Calculated properties

compound; space group; system; theory; remark; result; experimental value
Sc3S4; Cmmm; -; DFT (PBEsol); -; formation energy -2.03 eV atom⁻¹; -
Be2 N3 V1; Cmc2_1; -; r²SCANh; -; formation energy -1.10 eV atom⁻¹; -
N4 Nb1 Zr3; C2/m; -; r2SCAN meta-GGA; -; B_0 272 GPa; -
LiHfCdB3; P-3m1; -; r2SCAN meta-GGA; -; "phonon-limited resistivity at room temperature along the most conductive direction (r2SCAN) 14.27 uOhm cm; ratio of the largest to the smallest principal resistivity calculated with r2SCAN 6.80; r2SCAN electron-phonon resistivity at 77 K in the Ziman approximation 3.96 uOhm cm; phonon-limited (1/ρ)(dρ/dT) at room temperature from r2SCAN 0.375 % per K; electron momentum relaxation time at room temperature (Drude model) 10.9 fs; intraband plasma energy at the r2SCAN level 4.74 eV"; -
Ca2 O4 Sn1; Pbam; -; r2SCAN meta-GGA; -; B_0 132 GPa; bulk modulus 125 GPa (orthorhombic Pb2PtO4-type, 300 K, high-pressure synchrotron powder XRD)
O20 Sb4 Si4 Sr1 Tl2; Pc; -; r²SCAN+rVV10; -; formation energy -2.24 eV atom⁻¹; -
Sr3TiV2O9; P-3m1; double counting: following, bands: r2scan, kelvin: 600; r²SCAN+DMFT at 600 K; with mostly assumed scattering; paramagnetic DMFT electronic thermal conductivity at 600 K 5.8 W/m-K; -
Cd1 Ni1 O6 Pd2; Cmmm; temperature: 300; Boltzmann equation in PET-MAD, on a structure that the potential relaxed and DFT didn't; -; "fractional contribution of the wave-like channel to κ_ph at room temperature from the BTE using a machine-learning potential (MLP) 0.89 %; fractional four-phonon scattering rate Γ_4/Γ_tot of heat-carrying phonons at room temperature from the Boltzmann transport equation (BTE) using an ML interatomic potential 5.7 %; mean free path above which phonons carry half of the heat at room temperature (Boltzmann transport, machine-learned potential) 123.5 nm; κ_lat (a axis, 300 K, MLIP-BTE) 24.37 W/m-K; lattice thermal conductivity κ_b at room temperature from BTE calculations with an ML potential 21.90 W/m-K; lattice thermal conductivity κ_L in the c direction at room temperature from the phonon BTE with a machine learning interatomic potential 30.33 W/m-K"; -
Dy6 Er1 S8; Fm-3m; -; r2SCAN meta-GGA; -; formation energy -2.35 eV atom⁻¹; -
Ba4 O4 Sr1(1 0 1) surface; I4/m; -; r2SCAN meta-GGA; -; surface energy 0.21 J/m²; -
Mg1 Nb6 O16; P1; -; DFT (PBEsol); -; total magnetic moment per atom 0.00 Bohr magnetons per atom; -
Nb3 S6 Y1; P6_322; start: r²SCAN, carriers: electrons; G0W0 from r²SCAN, with spin-orbit coupling where it matters, averaged at 300 K, over all directions; -; average electron effective mass (G0W0) 0.66 m0; -
Cl1 Ga1 Hf3 In1 N3 Se1; P-3; -; r²SCAN+rVV10; -; total magnetic moment per atom 0.00 Bohr magnetons per atom; -
Bi2 Cs2 O12 V2 W1(0 1 0) surface; C2/c; -; r2SCAN meta-GGA; -; ionization potential 5.97 eV; -
In1 N1 Y3; Pm-3m; -; linear response in r²SCAN; -; electron-phonon coupling constant λ 0.21; -
In3 O1; P-3m1; -; linear response in PBEsol; -; electron-phonon coupling constant λ 1.15; -